DFT results

Calculations on kagome metal CsTi₃Bi₅ with PBE yield a volume per atom of 32.5 A^3/atom.
In experiments on Sr3Ti2O7 (I4/mmm), the volume is 12.92 Å³/atom (diffraction). With vdW-DF2, we obtain for Ruddlesden–Popper Sr₃Ti₂O₇ (I4/mmm) a volume per atom of 13.8 A^3/atom.
As measured, LiZnP (F-43m) has a volume of 16.08 Å³/atom (diffraction). With PBE0, we obtain for LiZnP (F-43m) a volume per atom of 15.6 A^3/atom.
Experimentally, CsO2 (I4/mmm) has a volume of 24.55 Å³/atom (diffraction). Calculations on tetragonal cesium superoxide with SCAN yield a volume per atom of 23.2 A^3/atom.
In experiments on BiSBr (Pnma), the volume is 26.00 Å³/atom (diffraction). With LDA, we obtain for demicheleite-(Br) (BiSBr) (Pnma) a volume per atom of 25.4 A^3/atom.
With vdW-DF-cx, we obtain for zirconium tin carbide MAX phase a volume per atom of 17.7 A^3/atom.
In experiments on OsAs2 (Pnnm), the volume is 16.66 Å³/atom (298 K, diffraction). Calculations on marcasite-type OsAs₂ with revPBE+D3 yield a volume per atom of 16.6 A^3/atom.
As measured, LiCrGe2O6 (P21/c) has a volume of 10.79 Å³/atom (295 K, diffraction). Calculations on LiCrGe₂O₆ (P2₁/c) with vdW-DF-cx yield a volume per atom of 10.8 A^3/atom.
As measured, CaC2 (P-1) has a volume of 16.32 Å³/atom (diffraction). With HSEsol, we obtain for calcium acetylide (CaC₂) (I4/mmm) a volume per atom of 15.5 A^3/atom.
Experimentally, OsB2 (Pmmn) has a volume of 9.14 Å³/atom (diffraction). With r2SCAN, we obtain for orthorhombic osmium diboride (Pmmn) a volume per atom of 9.2 A^3/atom.
Measurements on SiB6 (Pm-3m) find a volume of 10.06 Å³/atom (diffraction). With rVV10, we obtain for cubic silicon hexaboride a volume per atom of 10.2 A^3/atom.
When Ba3Dy2P4S16 (Pbcn) is measured, the volume is 24.72 Å³/atom (293 K, diffraction). With HSE06+D3, we obtain for Ba3Dy2P4S16 (Pbcn) a volume per atom of 23.7 A^3/atom.
When NbS2Cl2 (C2/m) is measured, the volume is 21.75 Å³/atom (diffraction). With r2SCAN, we obtain for NbS₂Cl₂ (C2/m) a volume per atom of 23.0 A^3/atom.
With RPBE, we obtain for chalcopyrite manganese germanium diarsenide a volume per atom of 24.5 A^3/atom.
As measured, TaCl4 (C2/m) has a volume of 24.57 Å³/atom (diffraction). Calculations on tantalum tetrachloride (TaCl₄) (C2/m) with RPBE yield a volume per atom of 36.1 A^3/atom.
Experimentally, KCu4AsS4 (P21) has a volume of 19.65 Å³/atom (293 K, diffraction). Calculations on KCu₄AsS₄ (P2₁) with PBE yield a volume per atom of 20.0 A^3/atom.